When WO3 in Pbcn (-0.5% uniaxial strain along [100]) is calculated with HSE06 (remark: doubtful: the cells may differ in a second way, such as a distortion that only some of them made, so their differences needn't come from the stated change), the lattice constant b is 7.741 Å, the cell length c is 7.611 Å, the theoretical density is 6.941 g/cm³, the minimum first-shell distance around W is 1.758 Å and the longest W–neighbour distance in the first coordination sphere is 2.128 Å. Experimentally, unstrained WO3 (orthorhombic, Pbcn) has a density of 7160 kg/m³, or 7.16 g/cm³ (298 K).

We ran PBEsol on NaSbO2 in C2/c and found that its v_t (polycrystal) is 2.193 km/s and its Debye temperature Θ_D from the average sound velocity is 293.5 K.

We ran PBEsol on monoclinic LaIn2BiTe4 in P2/m, #10 (+3.6% biaxial strain in the (001) plane) and found that its mean atomic volume is 34.8 A^3/atom.

When tetragonal ordered Zr2As0.25P0.75 in I4mm, #107 is calculated with vdW-DF3-opt2 (remark: doubtful: it includes the strain energy of another functional's geometry), the formation energy is -1.02 eV atom⁻¹.

When monoclinic ordered Cd0.4Zn0.6O in Cm, #8 (+2.4% uniaxial strain along [100]) is calculated with HSE06, the a-axis lattice constant is 11.52 Å, the lattice constant b is 3.346 Å, the cell length c is 8.270 Å, the theoretical density is 6.131 g/cm³, the average nearest-neighbour interatomic distance is 2.023 Å and the minimum first-shell distance around Zn is 1.969 Å.

When chalcopyrite magnesium silicon nitride (+3% biaxial strain in the (001) plane) is calculated with vdW-DF2, the calculated minimum direct band gap is 4.051 eV. Experiment gives MgSiN2 (Pna21) a smallest direct gap of 6.35 eV (film, optical transmittance).

We ran rMS-RPBEl on rhombohedral LiLuC2O6 in R-3, #148 (+2.4% uniaxial strain along [0001]) and found that its mean atomic volume is 11.4 A^3/atom.

When orthorhombic RbKInF5 in Pmmm, #47 is calculated with r2SCAN+D3(BJ)-ATM (remark: without LO-TO splitting), the highest optical phonon frequency at Γ is 567 cm⁻¹.

When monoclinic Ti2Pd3 in C2/m, #12 is calculated with PBEsol, the formation energy is -0.60 eV atom⁻¹.

We ran WC on SrCaIr4Ge4 in Cmmm and found that its density of states within about 0.2 eV of the Fermi energy is 0.272 states/eV per atom.

When rhombohedral Li7TaO6 in R3, #146 is calculated with PBEsol, the static dielectric constant is 13.0.

We ran RS-DDH+SOC on MgIn2Te4 in P-42m and found that its calculated minimum direct band gap is 1.413 eV.

When rhombohedral NbGaF6 in R-3, #148 is calculated with DD-RSH-CAM, the calculated band gap E_g is 6.81 eV.

When Sn2Te3 in P-3m1 is calculated with rVV10, the theoretical density is 6.155 g/cm³, the average nearest-neighbour interatomic distance is 3.072 Å, the a-axis lattice constant is 4.355 Å, the cell length c is 10.19 Å and the average distance from the Te site to its first coordination shell is 3.126 Å.

When CaSb2TiO6 in R3 is calculated with DD-r2SCANH+SOC, the calculated band gap E_g is 5.02 eV.

We ran LDA on hexagonal Mg3AlB8 in P6/mmm, #191 and found that its density of states within about 0.4 eV of the Fermi energy is 0.179 states/eV per atom.